- tetragonal TiTa2NbC4 (P4/mmm, No. 123), neutral Ti antisite on the Ta site, 32-atom host supercell: rMS-RPBEl D(E) averaged from about 0.4 eV below to about 0.4 eV above E_F 0.307 states/eV per atom
- ScSe2, Ti substituting for Sc in a sheet, site fraction 1/12: r2SCAN+D3(BJ) ionization energy 5.7 eV
- MnFe7 (P4/mmm): DFT (PBEsol) cell parameter a 3.942 Å, lattice parameter c 5.556 Å
- La5YAs6 (C2/m), (010) surface, 6.4 Å film: DFT (r2SCAN) D(E) averaged from about 0.2 eV below to about 0.2 eV above E_F 0.461 states/eV per atom
- monoclinic Nb2Co7(001) surface (C2/m, No. 12), 5.8 Å thick film: DFT (PBEsol) D(E) averaged from about 0.2 eV below to about 0.2 eV above E_F 1.518 states/eV per atom, near-E_F spin polarization -53.28 %, max. atomic spin moment m_s 1.484 Bohr magnetons
- D022 VPt3 (I4/mmm): optB88-vdW D(E) averaged from about 0.4 eV below to about 0.4 eV above E_F 0.915 states/eV per atom, near-E_F spin polarization 23.26 %, max. atomic spin moment m_s 0.653 Bohr magnetons [measured: VPt3 (phase not stated): ordered moment 1 μB (for V, 1.7 K, atomically ordered)]
- tetragonal CeOBiS2 (P4/nmm, No. 129): DFT (PBEsol) cell parameter a 3.957 Å, lattice parameter c 13.38 Å, ρ 6.803 g/cm^3, avg. NN distance r_NN 2.532 Å, minimum atomic pair distance r_min 2.331 Å [measured: a = 4.019, c = 13.573 Å (single crystal, 293 K, single-crystal X-ray diffraction)]
- orthorhombic aluminium selenide (Cmc21, No. 36): LMBJ computed VBM–CBM gap 2.6 eV [measured: Al2Se3 (wurtzite, P63mc): band gap 3.1 eV (298 K)]